Computed values

Within revPBE, Mn3InC in Pm-3m is found to have a calculated band gap of 0.00 eV.

Within DFT-PBEsol, NiCu2 in I4/mmm (remark: doubtful) is found to have a density of states within about 0.2 eV of the Fermi level of 0.640 states/eV per atom.

Cd2ZnS2Se in Imm2 was studied in DFT-PBEsol, where its calculated band gap equals 0.90 eV.

Within DFT (LDA), Si7C3 in No. 44 is found to have a density of states within about 0.2 eV of the Fermi level of 0.181 states/eV per atom.

CsCl-type nickel monoaluminide (+1% biaxial strain in (001), no Poisson relaxation) was studied in MEAM (force field), where its energy relative to the unstrained cell equals 2.394 meV/atom and its mean in-plane stress, positive in tension equals 3.119 GPa.

TaW2N3 in No. 164 (at p = 9 GPa) was studied in DFT-r2SCAN, where its density of states within about 0.2 eV of the Fermi level equals 0.455 states/eV per atom.

GeO2 in I-4m2 (+1% biaxial strain in the (100) plane) was studied in DFT (LDA), where its volume equals 16.4 Å³/atom. Experiment gives unstrained GeO2 (P42/mnm) a volume of 9.22 Å³/atom (diffraction).

C15 LuRh2 in No. 227 was studied in DFT-PBE, where its volume equals 17.5 Å³/atom. Measurements on it find a volume of 17.04 Å³/atom (diffraction).

hafnium(IV) silicate (HfSiO4) in No. 216 was studied in DFT-PBEsol, where its volume equals 23.0 Å³/atom. In experiments on HfSiO4 (I41/amd), the volume is 10.73 Å³/atom (diffraction).

Within DFT-PBE, Ni3Pd3Sb2 in I-4m2 (remark: doubtful: it includes the strain energy of another functional's geometry) is found to have an energy of formation of -0.14 eV/atom.

LiScFe2O4 in No. 123 was studied in HSE03, where its calculated band gap equals 0.00 eV.

Within rigid-ion Morse (force field), ordered Zn2Ge0.5Si0.5O4 in No. 82 (uniaxial strain ε = +1% along [110]) is found to have a volume of 11.7 Å³/atom.

Within DFT-PBEsol, rock-salt TaC in Fm-3m is found to have a volume of 11.0 Å³/atom. When it is measured, the volume is 11.04 Å³/atom (diffraction).

Within DFT-PBEsol, Sn3Pb3Si2 in No. 25 is found to have a longest distance from Pb to its first shell of neighbours of 2.967 Å.

lithium hexafluorostannate (Li2SnF6) in No. 162 (uniaxial strain ε = +0.5% along [11-20]) was studied in DFT-r2SCAN, where its static permittivity equals 6.6.

Within MACE-MPA-0+D3(BJ) (machine-learned potential), ordered Mg0.5Cd0.25Zn0.25O in No. 156 (P3m1 atomic arrangement with 20% mixed pairs) is found to have a volume of 13.0 Å³/atom.